First-principles data

According to DFT-LDA, Al3As2P (No. 119) has a volume of 21.5 A^3/atom.

According to DFT-LDA, InAlGa2Y2N6 (No. 1) has a calculated band gap of 2.32 eV.

At the LAK level, AlGa3Y4N8 (No. 6) shows a CBM effective mass of 0.29 mₑ.

At the revPBE level, a Cu-for-Mn substitution (Cu_{Mn}) (site 1 of 2) in hausmannite (manganese(II,III) oxide) (substitution level 1/12) (remark: not the ground state) shows a substitution energy E_sub of 1.80 eV.

At the DFT (PBE) level, an Ag-for-Mg substitution (Ag_{Mg}) in MgSbF5 (No. 14) (substitution level 1/4) shows a cell spin magnetic moment of 1 Bohr magnetons and a largest local spin magnetic moment μ_spin of 0.525 Bohr magnetons.

According to GW (G₀W₀@PBE), Sn3Se4S2 (P-1) has a calculated band gap of 1.05 eV.

At the DFT-LDA level, ordered SnS1.25Te0.75 (No. 8) shows a near-Fermi-level density of states (DOS, window half-width ≈ 0.4 eV) of 0.238 states/eV per atom.

According to DFT (PBEsol), Al2Sc2YN5 (No. 71) has a volume of 10.9 A^3/atom.

At the DFT (PBE) level, ZrHgS3 (No. 167) shows a heat of formation of -0.90 eV atom⁻¹.

According to PBE+D3(BJ), an isolated sheet of SnSSe (No. 156) (number of layers: 1) (remark: doubtful) has an E_vac − E_CBM of 5.05 eV.

At the DFT (PBEsol) level, a Sb-for-As substitution (Sb_{As}) in ZB gallium arsenide (substitution level 1/16) (remark: doubtful) shows a substitution energy E_sub of 0.51 eV.

According to DFT (PBE), the (110) surface of InGaSe2 (P4/mmm) (8.5 Å film) (remark: doubtful: it includes the strain energy of another functional's geometry) has a surface energy σ of 0.17 J m⁻².

At the DFT-LDA level, an isolated sheet of P-gold(I) bromide (number of layers: 3) (remark: doubtful) shows an orientationally averaged effective hole mass (harmonic average) of 0.690 mₑ.

According to DFT (PBE), Cl substituting for B in AlB2-type YB2 (P6/mmm) (under -1% of biaxial strain in the (0001) plane, 1 in 16) has a substitution energy E_sub of 1.09 eV.

According to DFT (r2SCAN), AlBaSiH (No. 156) (remark: doubtful: it includes the strain energy of another functional's geometry) has a heat of formation of -0.53 eV atom⁻¹.

According to DFT (PBE), a (101)-oriented Ru2LaP2 surface (No. 139) (slab thickness = 3.8 Å) has a workfunction of 4.33 eV.

According to PBE+D3(BJ), WSeS (tungsten sulfoselenide) (No. 156) has a cell length a of 3.219 angstrom and a c-axis lattice parameter of 18.64 angstrom.

At the DFT (PBEsol) level, a (010)-oriented CoFe3 surface (No. 71) (slab thickness = 7.9 Å) shows a surface energy σ of 2.75 J m⁻².

At the DFT (PBE) level, a Te-for-Br substitution (Te_{Br}) in KBr (potassium bromide) (No. 166) (doped at 1 in 16, biaxially strained by -2.4% in the (111) plane) shows a cell length a of 4.611 angstrom, a c-axis lattice parameter of 12.05 angstrom, an average distance from the dopant site to its 6 nearest neighbors of 3.450 angstrom and a relative variation of the volume per atom of 1.518 %.

Measurements on CoAl (cubic, Pm-3m) find a density of 6.04 g/cm³ (theoretical density). According to DFT (PBE), CoAl (cobalt aluminide) (No. 59) has a cell length a of 2.677 angstrom, a unit cell dimension b of 3.606 angstrom, a c-axis lattice parameter of 5.063 angstrom, a density of 5.838 g cm⁻³, an avg. NN distance rNN of 2.459 angstrom and a minimum atomic pair distance r_min of 2.459 angstrom.

At the DFT (PBEsol) level, RuFeBi2O6 (No. 146) shows a near-Fermi-level density of states (DOS, window half-width ≈ 0.4 eV) of 0.705 states/eV per atom, a spin polarization ratio near the Fermi energy of -1.16 % and a largest local spin magnetic moment μ_spin of 3.631 Bohr magnetons.

At the MACE-MPA-0 (machine-learned potential) level, ordered Sn0.5Ge0.5O2 (No. 3) shows a volume of 16.3 A^3/atom.

At the DFT (PBE) level, a (100)-oriented ordered W0.5Mo0.5 surface (No. 65) (slab thickness = 7.9 Å) shows a workfunction of 3.42 eV.

At the DFT (PBEsol) level, Ni3Co3P4 (No. 25) (remark: doubtful) shows a near-Fermi-level density of states (DOS, window half-width ≈ 0.4 eV) of 0.417 states/eV per atom.

At the HSE06@PBE level, a (11-20)-oriented CuPt-type In0.5Ga0.5P surface (slab thickness = 8.0 Å) shows an E_vac − E_VBM of 5.70 eV.

At the MACE-MPA-0 (machine-learned potential) level, WTa3N4 (No. 44) shows a modulus of rigidity (Hill average) of 126.1 GPa, an isotropic Young's modulus in the Voigt–Reuss–Hill (VRH) scheme of 338.2 GPa, a Poisson's ratio νH in the Hill approximation of 0.341, a longitudinal sound velocity vl (polycrystalline) of 5.845 km/s, a polycrystalline transverse sound velocity of 2.869 km/s and a Debye characteristic temperature from elastic data of 436.6 K.

At the rev-vdW-DF2 level, Na9Cd2Ag16 (P-62m) (far pair) shows a near-Fermi-level density of states (DOS, window half-width ≈ 0.4 eV) of 0.268 states/eV per atom.

According to HSE03, a neutral vacancy on the O sublattice (V_{O}) in TaLaBa2O6 (No. 148) (30-atom simulation cell) has a calculated widest gap in the density of states around EF of 3.345 eV and a calculated energy separation between the highest filled and lowest empty states of 0.815 eV.

At the DFT (PBEsol) level, Ga2In4P3As3 (No. 8) (remark: doubtful: the gap is so narrow that the bands may be inverted) shows a CBM effective mass of 0.02 mₑ.

Experiment gives bulk MoP (P-6m2) a band gap of 0 eV (a metal, no gap). At the RPBE level, the (11-20) surface plane of MoP (molybdenum phosphide) (No. 187) (slab thickness = 9.6 Å) shows a calculated band gap of 0.00 eV.

According to r2SCAN0, a neutral vacancy on the Na sublattice (V_{Na}) in hexagonal sodium bismuthide (No. 194) (24-atom simulation cell) has a calculated energy separation between the highest filled and lowest empty states of 0.000 eV.

According to DFT (PBEsol), a neutral Pt-on-Cu antisite (site 3 of 3) in PtCu5 (Cmmm) (36-atom cell) has a near-Fermi-level density of states (DOS, window half-width ≈ 0.4 eV) of 0.356 states/eV per atom.